DFT results

Compound, Space group, Case, lab value, Method, Remark, Result
delafossite InCuO2, -, "+1.5% strain along the [11-20] axis, no transverse cell relaxation", -, DFT-HSE06, -, lowest optical phonon at the zone centre (negative if imaginary) 125.5 cm⁻¹
SrCaS2, R-3m, -, -, PET-OMat-S (machine-learned potential), -, shear modulus (Hill average) 35.31 GPa; Young's modulus (Hill average) 86.48 GPa; elastic constant C11 95.91 GPa; elastic constant C12 27.99 GPa; elastic constant C13 32.58 GPa; elastic constant C33 92.97 GPa
Ag2AsS3, Imm2, biaxially strained by -1.5% in the (100) plane, -, DFT-HSE06, doubtful: it relaxed to a cell whose proportions differ from the given one's by over 8%; without LO-TO splitting, highest zone-center phonon 402 cm-1
Cu3Au-type InPt3, -, -, volume = 15.86 Å³/atom (diffraction), BEEF-vdW, -, volume 16.9 Å³/atom
AlSn3Ca2, Cm, -, -, HSE12, -, density of states within about 0.2 eV of the Fermi level 0.367 states/eV per atom
Zn6CuHf, P4/mmm, -, -, DFT-PBEsol, without LO-TO splitting, highest zone-center phonon 210 cm-1
Ni4CoMn, Pmmm, -, -, DFT-PBEsol, -, magnetic moment 0.94 μB/atom
Zr2AlN, R-3m, on the lattice of Ti2AlN, -, DFT-PBEsol, -, "density of states within about 0.2 eV of the Fermi level 0.297 states/eV per atom; mean Fermi velocity 5.076 10⁵ m/s; Drude plasma energy (mean over directions) 4.365 eV; Drude plasma energy (in the basal plane) 4.520 eV; Drude plasma energy (along c) 4.037 eV; resistivity times mean free path, ρλ (mean over directions) 15.43 10⁻¹⁶ Ω m²"
GeO2, Ama2, -, GeO2 (P42/mnm): volume = 9.26 Å³/atom (diffraction), DFT-PBEsol, -, volume 16.3 Å³/atom
Mg4SiGeO8, F-43m, -, -, HSE06+BSE, -, refractive index at 589 nm with excitons 1.787
ZnNbHf2, P4/mmm, -, -, DFT-PBEsol, -, formation energy -0.09 eV/atom
LuNaTe2, R-3m, in the unit cell of NaLaTe2, -, r²SCAN+rVV10, -, computed band gap 1.89 eV
SnInCu10, C2/m, biaxially strained by -0.8% in the (010) plane, -, DFT-PBEsol, -, "density of states within about 0.4 eV of the Fermi level 0.283 states/eV per atom; energy relative to the unstrained cell 1.107 meV/atom; mean in-plane stress, positive in tension -1.517 GPa"
NaCsSeF6, P312, -, -, DFT-HSE06, -, computed band gap 5.80 eV
LuScO3, P21/m, -, -, DFT-HSE06, -, computed smallest direct gap 5.793 eV
CaPd2Zn2, I4/mmm, -, -, DFT-PBEsol, -, resistivity at 300 K 10.0 μΩ cm
Sc2LaNO2, P-3m1, -, -, DFT-PBEsol, -, density of states within about 0.2 eV of the Fermi level 0.227 states/eV per atom; shear modulus (Hill average) 126.8 GPa; Young's modulus (Hill average) 307.1 GPa; elastic constant C11 348.1 GPa; elastic constant C12 78.31 GPa; elastic constant C13 105.2 GPa
W3Ta2Ti, Amm2, -, -, EAM (force field), -, shear modulus (Hill average) 95.93 GPa; Young's modulus (Hill average) 250.5 GPa; Poisson's ratio (Hill average) 0.306; longitudinal speed of sound in a polycrystal 4.649 km/s; transverse speed of sound in a polycrystal 2.459 km/s; elastic Debye temperature 319.7 K
In3AlO4, Amm2, -, -, DFT-HSE06, -, computed band gap 2.27 eV
Ta2WN3, P-62c, -, -, HSE03+SOC, -, volume 11.1 Å³/atom
CsAlS2, C2/c, -, -, DFT-HSE06, -, computed smallest direct gap 4.447 eV
Sn7Si, R3m, "(11-20) in-plane biaxial strain of +1.5%, no out-of-plane cell relaxation", -, optB88-vdW, -, density of states within about 0.2 eV of the Fermi level 0.094 states/eV per atom
ZnCuAgSiTe4, I-4, -, -, HISS, -, elastic Debye temperature 219.5 K
Sc3GaN3As, P3m1, -, -, LDA+SOC, -, computed band gap 0.00 eV